We ran r²SCAN on FeRh2In in P4/mmm and found that its mean atomic volume is 14.9 Å^3/atom.
When Cu2IrMg in P4/mmm is calculated with r2SCAN+SOC, the mean atomic volume is 13.3 Å^3/atom.
When Ba2ZrPdO6 in Fm-3m is calculated with r²SCAN, the mean atomic volume is 13.7 Å^3/atom.
We ran PBEsol on Ba2Lu2O5 in P4/mmm (under biaxial strain of -1.5% in the (001) plane) and found that its mean atomic volume is 16.6 Å^3/atom.
When Cs2AgAuTiS4 in C222 (at a pressure of 2 GPa) is calculated with PET-OMAD-S (machine-learned potential), the mean atomic volume is 24.8 Å^3/atom.
We ran PET-OMat-S (machine-learned potential) on SnGeSi6 in Amm2 and found that its mean atomic volume is 22.5 Å^3/atom.
Experiment gives unstrained AgIn2 (I4/mcm) a volume of 22.17 Å³/atom (diffraction). We ran HSE06 on phi-AgIn2 in I4/mcm (-1% biaxial strain in the (001) plane) and found that its mean atomic volume is 22.6 Å^3/atom.
When Ga8N5P3 in P3m1 is calculated with HISS, the mean atomic volume is 14.1 Å^3/atom.
When Y2Ru2Zn in Immm is calculated with r²SCAN, the mean atomic volume is 19.9 Å^3/atom.
We ran PBEsol on Al2BP3 in P3m1 (uniaxially strained by +2% along [0001]) and found that its mean atomic volume is 17.7 Å^3/atom.
In experiments on unstrained RuAl (Pm-3m), the volume is 13.39 Å³/atom (diffraction). We ran r2SCAN-L on CsCl-type ruthenium aluminide (uniaxially strained by -1.5% along [111]) and found that its mean atomic volume is 13.3 Å^3/atom.
When cubic Mn2FeGa (under biaxial strain of -2% in the (001) plane) is calculated with r²SCAN, the mean atomic volume is 12.4 Å^3/atom.